Crystal; Symmetry; Case; measured; Theory; Calculated lowest direct bandgap [eV]
rhombohedral β-CuCNS; -; -; CuCNS (rhombohedral beta-CuCNS, R3m): smallest direct gap = 3.84 eV (film, UV-vis absorption); HSEsol; 3.664
PdNaCsH₂; I4mm; -1.5% (001) biaxial strain; -; HSE12s; 1.572